First-principles data

Formula & Space group & System & Functional & Remark & Result & lab value \\
\hline
nickel cobalt boride (NiCoB2) & No. 31 & - & DFT-PBEsol & - & ΔEf -0.39 eV per atom & - \\
zinc-blende CdS & No. 216 & ε_biax = -0.5% in the (110) plane & B3PW91 & - & calculated energy gap 2.33 eV & unstrained CdS (sphalerite, F-43m): band gap = 2.4 eV \\
AlN & F-43m & +1.6% biaxial strain in the (001) plane, other dimensions held & DFT-PBE & without LO-TO splitting & ω_max(Γ) 608 1/cm & AlN (F-43m): highest zone-centre phonon = 646 cm⁻¹ (film, infrared spectroscopic ellipsometry) \\
thorium germanide (Th3Ge2) & No. 127 & ε_biax = -1.5% in the (001) plane & DFT-r2SCAN & - & unit cell dimension a 7.878 Å; unit-cell edge length c 4.223 Å; crystallographic density Dx 10.66 g cm⁻³; mean nearest-neighbour distance 2.928 Å; shortest center-to-vertex distance in the Th coordination polyhedron 3.084 Å; longest Th–neighbour distance in the first coordination sphere 3.585 Å & unstrained Th3Ge2 (tetragonal, P4/mbm): a = 7.971, c = 4.17 Å, density = 10.48 g/cm³ \\